DFT results

With GW (G0W0@HSE06), we obtain for CdAlAsSe (space group No. 160) (with the lattice vectors of ZnAlAsSe) a computed electronic band gap of 3.05 eV.
Calculations on AgCNS (space group No. 58) ((001)-plane biaxial strain: +0.75%) with DD-RSH-CAM yield a computed electronic band gap of 4.97 eV. Experimentally, AgCNS (C2/c) has a band gap of 3.4 eV (powder, nanostructure, diffuse reflectance).
Calculations on Rb2CdGeSe4 (space group No. 121) with WC yield a computed electronic band gap of 1.79 eV.
With mTASK, we obtain for BeZnPb2P2As2 (space group P1) a computed electronic band gap of 0.41 eV.
With RS-DDH, we obtain for RbHS (space group P21/m) (-0.75% biaxial strain in the (010) plane) a computed electronic band gap of 5.84 eV.
Calculations on monoclinic nickel diphosphide ((010)-plane biaxial strain: +3%) with DFT-HSE06 (remark: doubtful: the k-points may have missed a band edge, or a crossing of bands) yield a computed electronic band gap of 1.14 eV. In experiments on unstrained NiP2 (monoclinic, C2/c), the band gap is 0.5 eV (polycrystal, thermal gap, extrapolated to 0 K, resistivity versus temperature).
Calculations on ordered In0.75Ga0.25P (space group No. 166) with HISS yield a computed electronic band gap of 0.00 eV. Experiment gives In0.75Ga0.25P (P63mc) a band gap of 1.6 eV (nanostructure, 10 K, photoluminescence assigned to band-to-band emission).
With vdW-DF3-opt1, we obtain for LaRhPdAu (space group No. 47) a computed electronic band gap of 0.00 eV.
With WC, we obtain for yttrium vanadate (space group No. 141) (-4.5% biaxial strain parallel to (001), zero out-of-plane strain) a computed electronic band gap of 2.94 eV. Measurements on unstrained YVO4 (zircon, I41/amd) find a band gap of 3.8 eV (single crystal, optical absorption and reflectance).
With r2SCAN+SOC, we obtain for germanium ditelluride (space group No. 60) a computed electronic band gap of 0.00 eV. Experiment gives GeTe2 (phase not stated) an optical gap of 0.81 eV (film, annealed at 160 °C, partly crystallised, Tauc plot).
With DFT-HSE06, we obtain for In2Ti2O7 (space group No. 12) a computed electronic band gap of 4.88 eV.
Calculations on SrLaIr (space group No. 63) with DFT-HSE06 yield a computed electronic band gap of 0.00 eV.
With DFT-HSE06, we obtain for Na2LiInBr6 (space group No. 146) a computed electronic band gap of 4.10 eV.
Calculations on BaSrNi2Ru2Ge4 (space group C222) with DFT-HSE06 yield a computed electronic band gap of 0.00 eV.
Calculations on barium diazide (space group No. 70) with DFT-HSE06 yield a computed electronic band gap of 4.96 eV.
With DD-RSH-CAM, we obtain for BaB2GeO6 (space group No. 148) (+0.75% uniaxial strain parallel to [0001]) a computed electronic band gap of 8.48 eV.
With DFT-HSE06, we obtain for Cs2Ag2Si3C (space group No. 25) a computed electronic band gap of 1.58 eV.
With HLE17, we obtain for Sb3GaSe4Te2 (space group No. 8) a computed electronic band gap of 0.69 eV.
With HISS, we obtain for CdPb3Se3Te (space group No. 160) a computed electronic band gap of 1.76 eV.
With DFT-HSE06, we obtain for AgCuIn2Se4 (space group No. 82) (at a pressure of 4 GPa) a computed electronic band gap of 0.96 eV. Experimentally, AgCuIn2Se4 (alloy, I-42d) has a band gap of 1.14 eV (film, optical absorption).
Calculations on Ag3SbO4 (space group No. 218) (-1% uniaxial strain parallel to [110]) with HSE12 (remark: doubtful) yield a computed electronic band gap of 1.19 eV.
Calculations on L12 Pt3Sn (space group No. 221) (+1% biaxial strain parallel to (111), zero out-of-plane strain) with DFT-HSE06 yield a computed electronic band gap of 0.00 eV.
Calculations on Sm2SbO2 (space group No. 139) with DFT-PBEsol yield a computed electronic band gap of 0.00 eV.
Calculations on CdAlAsO (space group No. 29) with DFT-r2SCAN yield a computed electronic band gap of 0.77 eV.